| Crystal | Space group | Case | Theory | Result | experiment |
|---|---|---|---|---|---|
| β-tin | - | -2% equibiaxial strain in (110) | r2SCAN | lowest zone-centre optic mode frequency (negative when imaginary) 47.34 cm-1; electron-phonon coupling constant λ 0.693; electronic mean free path at room temperature 9.903 nm | unstrained Sn (I41/amd): electron–phonon coupling constant 0.6 (by McMillan's formula, inverted McMillan formula from Tc and the Debye temperature) |
| rock-salt lead selenide | Fm$\bar{3}$m | +1% equibiaxial strain in (110), other strain components zero | rev-vdW-DF2 | lowest zone-centre optic mode frequency (negative when imaginary) 31.65 cm-1 | - |
| In5Ga2P5As2 | R3m | at 3 GPa | r2SCAN | lowest zone-centre optic mode frequency (negative when imaginary) 30.17 cm-1 | - |
| Cu2InGaTe4 | I-42m | +1% biaxial strain in the (001) plane | r2SCAN | lowest zone-centre optic mode frequency (negative when imaginary) 51.73 cm-1 | - |
| Ni6Zn2N | P4/mmm | - | PBEsol | lowest zone-centre optic mode frequency (negative when imaginary) 130.2 cm-1; ρ$_{ph}$(300 K) in the ab plane 42.78 μΩ cm; ρ$_{c}$ (phonon-limited, 300 K) 117.3 μΩ cm; electron-phonon coupling constant λ 0.514; electronic mean free path at room temperature 4.411 nm | - |
| calcium magnesium hydride CaMg$_{2}$H$_{6}$ | P4/mmm | - | vdW-DF-C09 | lowest zone-centre optic mode frequency (negative when imaginary) 159.7 cm-1 | - |
| Ta2O5 | Cmmm | +2.4% shear strain between [100] and [010] | PBEsol | lowest zone-centre optic mode frequency (negative when imaginary) 15.12 cm-1; mean phonon thermal conductivity κ$_{ph}$ at a temperature of 300 K 12.79 W/mK; average lattice thermal conductivity of the isotopically pure crystal at room temperature 12.79 W/mK | Ta2O5 (phase not stated): thermal conductivity 0.12 W/(m K) (cross-plane, 0.5-2.0 um sputtered film on silicon) |
| S$_{6}$Sn$_{3}$Te$_{2}$Ti | P3m1 | uniaxially strained by -4.5% along [11$\bar{2}$0] | r2SCAN+D3(BJ) | lowest zone-centre optic mode frequency (negative when imaginary) 14.55 cm-1 | - |
| TiNiSi | P63mc | - | PBEsol | lowest zone-centre optic mode frequency (negative when imaginary) 168.2 cm-1 | - |
| Hf$_{2}$MnAu intermetallic | P4/mmm | cell parameters taken from Hf$_{2}$MoAu | HSE12s | lowest zone-centre optic mode frequency (negative when imaginary) 82.94 cm-1 | - |
| S$_{2}$Te$_{2}$VW | P3m1 | - | r2SCAN+rVV10 | lowest zone-centre optic mode frequency (negative when imaginary) 22.73 cm-1 | - |
| ordered LaIn$_{0.5}$Ga$_{0.5}$ | P4/mmm | - | PET-MAD-S 1.6 (machine-learned potential) | lowest zone-centre optic mode frequency (negative when imaginary) 61.74 cm-1 | - |